First-principles data

Q: What does HSE06 give for AgGa5S8 in #111?
A: The calculated band gap is 2.35 eV.

Task: estimate the HSE06 result for Sc3Zr2Bi3 in P63/mcm.
Answer: calculated band gap 0.00 eV

Measurements on ThO2 (fluorite (cubic), Fm-3m) find a band gap of 5.4 eV (single crystal, spectroscopic ellipsometry).
Task: estimate the HSE06+D3 result for ThO2 in #194.
Answer: calculated band gap 1.01 eV

Q: What does HSEsol give for CaAg5BeAl5Te12 in #5?
A: The calculated band gap is 2.03 eV.